{"formula": "Rb2Mg2H4ClF", "sg": "I4/mmm", "xc": "rVV10", "theoretical bandgap [eV]": 2.04}
{"formula": "Ta3NbW2C3", "sg": "P3m1", "xc": "r2SCAN+rVV10", "theoretical bandgap [eV]": 0.00}
{"formula": "MgLaPd2Ge", "sg": "I-4m2", "xc": "MS2", "theoretical bandgap [eV]": 0.00}
{"formula": "LuWN3", "sg": "R3c", "xc": "HSE06", "theoretical bandgap [eV]": 2.51}
{"formula": "CuGaSnSe4", "sg": "I-4", "xc": "TASK", "theoretical bandgap [eV]": 1.15, "experiment": "CuGaSnSe4 (tetragonal): band gap = 1.42 eV"}
{"formula": "Mg2AgInS4", "sg": "I-42m", "xc": "HISS", "theoretical bandgap [eV]": 3.33}
{"formula": "SnZrSe3Te", "sg": "P3m1", "xc": "vdW-DF3-opt2", "theoretical bandgap [eV]": 0.00}
{"formula": "Ca2AgZn3", "sg": "R-3m", "xc": "r2SCAN-L", "theoretical bandgap [eV]": 0.00}
{"formula": "Pt2Te", "sg": "P6_3/mmc", "case": "uniaxially strained by +3% along [1-100]", "xc": "PBEsol", "theoretical bandgap [eV]": 0.00}
{"formula": "Co4Al3Si", "sg": "Im-3m", "xc": "PBEsol+DMFT", "theoretical bandgap [eV]": 0.00}
{"formula": "MnZn2CoSe4", "sg": "P-42m", "xc": "PBEsol+DMFT", "theoretical bandgap [eV]": 1.61}
{"formula": "tin ditelluride (SnTe2)", "sg": "R-3m", "case": "fixed TiTe2 cell", "xc": "r2SCAN+rVV10", "theoretical bandgap [eV]": 0.00}
{"formula": "Sc7GaN8", "sg": "P4/mmm", "case": "on the lattice of Sc7InN8", "xc": "PBE0", "theoretical bandgap [eV]": 1.77}
{"formula": "NbVO5", "sg": "Pnma", "xc": "HISS", "theoretical bandgap [eV]": 4.08}
{"formula": "antimony trioxide (Sb2O3)", "sg": "P2_1/c", "case": "-1.2% (010) biaxial strain", "xc": "DD-RSH-CAM", "theoretical bandgap [eV]": 3.81, "experiment": "unstrained Sb2O3 (senarmontite, Fd-3m): band gap = 4.2 eV"}
{"formula": "Au2MnGeS4", "sg": "I-4", "xc": "HISS", "theoretical bandgap [eV]": 1.81}
{"formula": "In5P3AsSb", "sg": "Cm", "case": "+1.5% biaxial strain in the (001) plane", "xc": "HSE06", "theoretical bandgap [eV]": 0.56}
{"formula": "CsK2Br3", "sg": "I4/mmm", "xc": "DD-r2SCANH", "theoretical bandgap [eV]": 7.46}
{"formula": "Na2MgSiS4", "sg": "I-42m", "xc": "DD-r2SCANH", "theoretical bandgap [eV]": 5.31}
{"formula": "Cd2MgZn3S6", "sg": "P1", "xc": "LDA", "theoretical bandgap [eV]": 1.63}
{"formula": "YScTi", "sg": "I4mm", "case": "fixed YScZr cell", "xc": "HSE06", "theoretical bandgap [eV]": 0.00}
{"formula": "TaCo2Al", "sg": "P4/mmm", "xc": "HSE06", "theoretical bandgap [eV]": 0.00}
{"formula": "Cu2SiO4", "sg": "I-42d", "xc": "LDA+U", "theoretical bandgap [eV]": 0.15}
{"formula": "RbLiGeF6", "sg": "P312", "case": "+2.4% shear strain between [0001] and [1-100]", "xc": "r2SCAN", "theoretical bandgap [eV]": 7.28}
{"formula": "calcium magnesium oxide (CaMgO2)", "sg": "P4/nmm", "xc": "GW (G0W0@r2SCAN)", "theoretical bandgap [eV]": 5.05}
{"formula": "ordered Mg0.25Zn0.75Te", "sg": "Amm2", "xc": "RS-DDH", "theoretical bandgap [eV]": 2.24, "experiment": "Mg0.25Zn0.75Te (alloy, F-43m): band gap = 2.4 eV (UV-vis-NIR transmittance)"}
{"formula": "Y2In", "sg": "P6_3/mmc", "xc": "HSE06", "theoretical bandgap [eV]": 0.00}
{"formula": "V3Cu2", "sg": "I4/mmm", "case": "at 6 GPa", "xc": "vdW-DF3-opt1", "theoretical bandgap [eV]": 0.00}
{"formula": "LaRuBiO6", "sg": "P312", "xc": "optB88-vdW", "theoretical bandgap [eV]": 0.23}
{"formula": "Zr8Pt2AgAu", "sg": "I4/mmm", "case": "-2.4% (100) biaxial strain", "xc": "HSE06", "theoretical bandgap [eV]": 0.00}
{"formula": "FeIr7", "sg": "Fm-3m", "case": "under 10 GPa", "xc": "LDA", "remark": "not the ground state", "theoretical bandgap [eV]": 0.00}
{"formula": "PrTeF", "sg": "P4/nmm", "xc": "HSE06", "theoretical bandgap [eV]": 0.98}